DFT results

Ca₃Se₂S (Pm, No. 6)
functional: r²SCAN
mean distance from the Ca site to its 4 nearest neighbours: 2.853 Å

YAgAl (P-62m)
functional: PET-OMat-S (machine-learned potential)
elastic Debye temperature: 291.0 K

Ir₄N (Pm3̄m, No. 221)
functional: DFT-LDA
volume: 12.8 Å³/atom

Nb₂Fe₃Co (R3̄m, No. 166)
functional: r²SCAN
lattice constant a: 4.888 Å
lattice constant c: 11.83 Å
density: 8.390 g/cm³
mean distance to the nearest neighbour: 2.562 Å

In₂O₃ (P6₃mc, No. 186), under 12 GPa
functional: HSE
calculated band gap: 0.52 eV
experiment: In2O3 (Ia-3) at ambient pressure: band gap = 2.7 eV (300 K, indirect)

MgRuAl (Amm2, No. 38)
functional: vdW-DF-cx
formation energy: -0.25 eV/atom

Li2NbVTe4 (P-6m2)
functional: PBEsol+SOC
remark: doubtful: the gap is so narrow that the bands may be inverted
hole mass (harmonic mean over directions): 1.232 m_e

Mg₃ZnGe₂Si₂O₁₂ (P1, No. 1)
functional: GGA-PBEsol
volume: 10.6 Å³/atom

MgVF₆ (Fm3̄m, No. 225)
functional: MACE-MPA-0 (machine-learned potential)
remark: without LO-TO splitting
highest zone-center phonon: 625 cm-1

Hf₂CrSi₆ (C222, No. 21)
functional: MACE-MPA-0 (machine-learned potential)
volume: 14.9 Å³/atom

C₁₀H₈BCl₂N₂ (P1̄, No. 2)
functional: PET-MAD-S 1.6+D3(BJ) (machine-learned potential)
volume: 11.3 Å³/atom
experiment: volume = 11.18 Å³/atom (100 K, diffraction)

KGaBr₆ (P1, No. 1)
functional: HSE06@PBE
calculated smallest direct gap: 3.410 eV

AlV₄Mo₅ (P4/mmm, No. 123)
functional: OFR2
density of states within about 0.2 eV of the Fermi level: 1.049 states/eV per atom

Pt₂Co₃ (P3̄m1, No. 164)
functional: BLYP
calculated band gap: 0.00 eV

BeZn₄Se₂Te₃ (R3m, No. 160)
functional: SevenNet-0 (machine-learned potential)
elastic constant C44: 11.68 GPa
Poisson's ratio (Hill average): 0.362
longitudinal speed of sound in a polycrystal: 3.610 km/s
transverse speed of sound in a polycrystal: 1.680 km/s
elastic Debye temperature: 190.8 K

PuIr₂Si₂ (P4/nmm, No. 129)
functional: GGA-PBEsol
remark: not the ground state
density of states within about 0.2 eV of the Fermi level: 2.128 states/eV per atom
spin polarisation near the Fermi level: 76.89 %
largest spin moment on one atom: 4.764 μB